Computed values

lead tetroxide (Pbam) (biaxial ε∥ = -1.5%, (100) plane) was studied in PBEsol, where its elastic strain energy equals 3.513 meV atom⁻¹ and its avg. in-plane stress (+ = tension) equals -2.341 GPa.

hexagonal Ni₃Sn was studied in LDA, where its atomic volume equals 12 Å3/atom. Measurements on it find a volume of 12.89 Å³/atom (diffraction).

Within MACE-MPA-0 (machine-learned potential), CuIrSr₂ (R3m) is found to have a frequency of the lowest Γ-point optical mode (negative values denote imaginary frequencies) of 78.53 1/cm.

Within PBEsol, BiNa₂SeTe₃Y (Pm) (biaxial ε∥ = +2%, (010) plane) is found to have an atomic volume of 31 Å3/atom.

Ti4N (Cmmm) was studied in MS-PBEl, where its formation energy equals -0.7 eV atom⁻¹.

Within r2SCAN, Al₃B₂N₃P₂ (R3m) is found to have a frequency of the lowest Γ-point optical mode (negative values denote imaginary frequencies) of 102.5 1/cm.

Within r²SCAN+rVV10, HfNi₄Si₄Ta (Cmmm) (under an applied pressure of 5 GPa) is found to have an atomic volume of 13 Å3/atom.

Within WC, AlTi₂Zr₃ (P4/mmm) is found to have an atomic volume of 19 Å3/atom.

B₂CLaRh₂ (I4/mmm) (same cell size and shape as LaRh₂B₂N) was studied in HSE06, where its theoretical energy gap equals 0.0 eV.

GeO₈Si₂Sn (P2/m) was studied in r2SCAN, where its harmonic mean of the directional hole effective masses equals 1.331 m_0, its arithmetic mean of the Voigt and Reuss shear moduli equals 160.4 GPa, its Young's modulus E in the Hill approximation equals 402.0 GPa, its ν_VRH equals 0.253 and its polycrystalline P-wave velocity equals 9.271 km s⁻¹.

Within SevenNet-0 (machine-learned potential), full-Heusler AlCo₂Fe is found to have an atomic volume of 12 Å3/atom.

F₆PdTl₂ (Fm3̄m) (-2.25% uniaxial deformation along [110]) was studied in r2SCAN, where its frequency of the lowest Γ-point optical mode (negative values denote imaginary frequencies) equals 43.61 1/cm, its direction-averaged optical dielectric constant equals 2.999 and its mean long-wavelength refractive index equals 1.732.

Ag₄Li₄SSe₃ (Cm) was studied in vdW-DF-C09, where its atomic volume equals 19 Å3/atom.

Cl₂HgO₂Sn₂ (C2/m) was studied in rVV10, where its formation energy equals -1.1 eV atom⁻¹.

Within r²SCAN+D3(BJ), Pt3S2Se4 (Cm) is found to have an average distance from S to its 3 nearest neighbors of 2.418 angstrom.

CaGe (Cmcm) ((001)-plane biaxial strain: +3%, cell clamped out of plane) was studied in PBEsol, where its frequency of the lowest Γ-point optical mode (negative values denote imaginary frequencies) equals 79.67 1/cm.

Within r²SCAN+SOC, CuIr₂Y₂ (Immm) ([010] axis strained by -4.5%, remaining dimensions unchanged) is found to have an average DOS within approximately ±0.2 eV of the Fermi level of 0.674 states/eV per atom, an elastic strain energy of 29.28 meV atom⁻¹ and a σ (uniaxial, tension positive) of -11.32 GPa.

Within PBEsol, BaCu₂SeSiTe₃ (Cm) is found to have an atomic volume of 27 Å3/atom.

AgRuTi₄ (P4/mmm) was studied in PET-OMat-S (machine-learned potential), where its bulk modulus B equals 126 GPa.

Within PBEsol, gadolinium oxyselenide (P3̄m1) is found to have a highest Γ-point phonon frequency of the simulation cell of 485.6 1/cm and a maximum local spin moment of 6.853 Bohr magnetons.

potassium bisulfide (P2₁/m) (biaxial ε∥ = +2.4%, (001) plane) was studied in PBEsol+D3, where its elastic strain energy equals 2.592 meV atom⁻¹ and its avg. in-plane stress (+ = tension) equals 0.833 GPa.

AlInSb₄Sc₂ (R3m) was studied in r2SCAN, where its electron effective mass equals 1.64 m_0.

Within PET-OMAD-S (machine-learned potential), AlIn₄P₄Sb (Imm2) is found to have a frequency of the lowest Γ-point optical mode (negative values denote imaginary frequencies) of 39.80 1/cm.

Mo₄PtRh₃ (Cmm2) was studied in PET-OMat-S (machine-learned potential), where its arithmetic mean of the Voigt and Reuss shear moduli equals 118.6 GPa, its Young's modulus E in the Hill approximation equals 308.8 GPa, its ν_VRH equals 0.301, its polycrystalline P-wave velocity equals 5.806 km s⁻¹, its shear sound speed (polycrystalline) equals 3.096 km s⁻¹ and its Debye temperature (elastic) equals 418.6 K.

Within PET-OMat-S (machine-learned potential), C₃Mo₂Zr₂ (R3̄m) is found to have an elastic constant C44 of 85.15 GPa, a ν_VRH of 0.296, a polycrystalline P-wave velocity of 6.966 km s⁻¹, a shear sound speed (polycrystalline) of 3.749 km s⁻¹ and a Debye temperature (elastic) of 532.5 K.

Sn2ZnN (P63/mmc) was studied in r2SCAN, where its atomic volume equals 18 Å3/atom.

AlGa₄P₂Sb₃ (Cm) was studied in PET-MAD-S 1.6 (machine-learned potential), where its arithmetic mean of the Voigt and Reuss shear moduli equals 36.80 GPa, its Young's modulus E in the Hill approximation equals 91.53 GPa, its ν_VRH equals 0.243, its Vickers hardness predicted by an empirical model equals 5.557 GPa, its polycrystalline P-wave velocity equals 4.737 km s⁻¹ and its shear sound speed (polycrystalline) equals 2.758 km s⁻¹.

Within SevenNet-l3i5 (machine-learned potential), CTi₂Zr (Cmmm) is found to have a bulk modulus B of 92 GPa.

Within r2SCAN, BiCuS₂ (Pnma) (under an applied pressure of 3 GPa) is found to have a first-shell S bond distance (max.) of 2.556 angstrom and a volume change of -4.617 %.

rutile vanadium(IV) oxide (P4₂/mnm) (under an applied pressure of 10 GPa) was studied in HSE12s (remark: doubtful), where its theoretical energy gap equals 0.9 eV. Measurements on VO2 (P21/c) at ambient pressure find a band gap of 0.6 eV (298 K).

Within r2SCAN, PtRu₃ (Pm3̄m) is found to have a frequency of the lowest Γ-point optical mode (negative values denote imaginary frequencies) of 128.0 1/cm.

Sn3GeO8 (C2/m) was studied in HSE06, where its theoretical direct gap Eg,dir equals 2.864 eV.